First-principles data

In experiments on CuGaO2 (Pna21), the optical gap is 1.47 eV (at an unstated temperature, by diffuse reflectance, on a powder). When wurtzite-derived beta-CuGaO2 is calculated with r2SCANh (remark: doubtful), the theoretical band gap is 0.6 eV.
When CH7N7O4 (space group Pc) (-3% biaxial strain in the (001) plane) is calculated with HISS, the theoretical band gap is 4.1 eV.
We ran evGW@r2SCAN on LiBa4TaNb2O12 (space group I4/mmm) (on the lattice of LiSr4TaNb2O12) and found that its theoretical band gap is 4.6 eV.
We ran r2SCAN on W2Mo2CrN5 (space group P3m1) (-0.75% uniaxial strain along [0001]) and found that its theoretical band gap is 0.0 eV.